crystal	space group	case	theory	result	expt.
Al1 In1 O3	R32, #155	zinc incorporated on the aluminum sublattice, 1-in-8 replacement	PBE	unit cell dimension a 5.258 Å; c 13.86 Å; average distance from the dopant site to its 6 nearest neighbors 2.139 Å; atomic volume change ΔΩ/Ω0 1.420 %	-
O2 Si1	C2, #5	fluorine incorporated on the oxygen sublattice (site 3 of 5), 1-in-16 replacement	PBEsol	unit cell dimension a 7.678 Å; lattice parameter b 11.91 Å; c 5.143 Å; average distance from the dopant site to its 2 nearest neighbors 2.085 Å; atomic volume change ΔΩ/Ω0 0.310 %	-
body-centered cubic Li	-	substitutional lanthanum, 1-in-54 replacement	PBE	unit cell dimension a 3.453 Å; average distance from the dopant site to its 8 nearest neighbors 3.263 Å; atomic volume change ΔΩ/Ω0 1.873 %	-
Bi2 Se3	Pnma, #62	-	PBEsol	unit cell dimension a 11.72 Å; lattice parameter b 4.106 Å; c 11.40 Å; ρ 7.931 g/cc; ⟨dNN⟩ 2.797 Å; minimum interatomic distance 2.746 Å	a = 11.83, b = 4.09, c = 11.62 Å (diffraction, on the paper's own axes); Bi2 Se3 (R-3m): density 7.7 g/cm³ (293 K)
ZrO2	P42/nmc	N substituting for O, 1 in 16	LDA	unit cell dimension a 3.582 Å; c 5.074 Å; average distance from the dopant site to its 10 nearest neighbors 2.430 Å; atomic volume change ΔΩ/Ω0 0.635 %	-
Bi1 La1 O1 S2	P4/nmm, #129	-	PBE+D3(BJ)	unit cell dimension a 4.021 Å; c 13.91 Å; ρ 6.321 g/cc; ⟨dNN⟩ 2.521 Å; avg. interlayer spacing 13.91 Å	a = 4.065, c = 13.861 Å (tetragonal layered, CeOBiS2 type, 300 K, synchrotron powder XRD)
MgZnCl4	-	sheet	PBEsol	unit cell dimension a 3.570 Å; lattice parameter b 6.179 Å; ⟨dNN⟩ 2.461 Å; thickness between the outermost atoms 2.748 Å; average distance between Cl and its 3 nearest neighbours 2.473 Å	-
CdSb4	P21/c	-	PBE	unit cell dimension a 6.223 Å; lattice parameter b 6.028 Å; c 9.052 Å; ρ 5.864 g/cc; ⟨dNN⟩ 2.877 Å; conventional-cell β 90.60 °	-
HfMoP	P-62m	-	PBE	unit cell dimension a 6.923 Å; c 3.413 Å; ρ 10.74 g/cc; ⟨dNN⟩ 2.575 Å; minimum interatomic distance 2.444 Å	-
Hf1 Si2 Ti1	P2₁/m, #11	-	PBE	unit cell dimension a 5.141 Å; lattice parameter b 3.713 Å; c 6.750 Å; ρ 7.282 g/cc; ⟨dNN⟩ 2.537 Å; conventional-cell β 90.96 °	-
In3GaN3As	Cm	C substituting for N (site 2 of 3), under +1% of biaxial strain in the (11-20) plane (on the ordered crystal's own axes), 1 in 12	PBEsol	unit cell dimension a 6.245 Å; lattice parameter b 3.527 Å; c 12.43 Å; average distance from the dopant site to its 4 nearest neighbors 2.146 Å; atomic volume change ΔΩ/Ω0 0.023 %	-
Bi1 Pt1 Y1	F-43m, #216	-	r²SCAN	unit cell dimension a 6.706 Å; ρ 10.86 g/cc; ⟨dNN⟩ 2.904 Å; minimum interatomic distance 2.904 Å	a = 6.64 Å (half-Heusler (MgAgAs type), single crystal, X-ray diffraction)
SnPtS3Se	Pm	-	PBE+D3(BJ)	unit cell dimension a 5.360 Å; lattice parameter b 3.682 Å; c 6.326 Å	-
Al1 O4 Ta1	P2/c, #13	-	r²SCAN	unit cell dimension a 4.525 Å; lattice parameter b 5.458 Å; c 4.887 Å; ρ 7.483 g/cc; ⟨dNN⟩ 1.898 Å; conventional-cell β 91.42 °	Al1 O4 Ta1 (alumotantite, Pbcn): density 7.47 g/cm³
Hf1 O2	-	(100)-oriented slab, around 10 Å in thickness	PBE	unit cell dimension a 5.069 Å; lattice parameter b 5.100 Å; ⟨dNN⟩ 2.013 Å; thickness between the outermost atoms 10.20 Å	-
GeSb2Se2Te2	R3m	-	rev-vdW-DF2	unit cell dimension a 4.169 Å; c 38.61 Å	-
B2 FeRh	Pm-3m	-	PBEsol	unit cell dimension a 2.963 Å; ρ 10.13 g/cc; ⟨dNN⟩ 2.566 Å; minimum interatomic distance 2.566 Å	a = 2.983 Å (CsCl type)
Al1 Ga1 N2	Cm, #8	indium incorporated on the aluminum sublattice (site 1 of 3), 1-in-9 replacement	PBEsol	unit cell dimension a 11.64 Å; lattice parameter b 3.171 Å; c 7.514 Å; average distance from the dopant site to its 4 nearest neighbors 2.107 Å; atomic volume change ΔΩ/Ω0 2.295 %	-
Ge3 Si2 Sn1	P3m1, #156	vanadium incorporated on the tin sublattice, 1-in-4 replacement	PBEsol	unit cell dimension a 4.007 Å; c 10.02 Å; average distance from the dopant site to its 4 nearest neighbors 2.414 Å; atomic volume change ΔΩ/Ω0 -2.193 %	-
Ir2 Ni1 Pt1 Si4	Pm, #6	antimony incorporated on the silicon sublattice (site 2 of 4), 1-in-16 replacement	PBE	unit cell dimension a 5.461 Å; lattice parameter b 3.529 Å; c 6.039 Å; average distance from the dopant site to its 8 nearest neighbors 2.682 Å; atomic volume change ΔΩ/Ω0 2.228 %	-
W	-	substitutional niobium, 6.25% Nb substitution	PBEsol	unit cell dimension a 3.162 Å; average distance from the dopant site to its 8 nearest neighbors 2.747 Å; atomic volume change ΔΩ/Ω0 0.679 %	-
C1 N2 Nb3	I4/mmm, #139	tantalum incorporated on the niobium sublattice (next to 1 C and 5 N), 16.7% Ta substitution	PBEsol	unit cell dimension a 3.114 Å; c 13.23 Å; average distance from the dopant site to its 6 nearest neighbors 2.192 Å; atomic volume change ΔΩ/Ω0 0.116 %	-
Cl1 Fe2 P1	-	atomically thin sheet	PBEsol	unit cell dimension a 3.427 Å; thickness between the outermost atoms 3.197 Å	-
Ge1 Se1 Sn2 Te2	P3m1, #156	-	PBE	unit cell dimension a 4.336 Å; c 11.05 Å; ρ 5.947 g/cc; ⟨dNN⟩ 2.943 Å; minimum interatomic distance 2.890 Å	-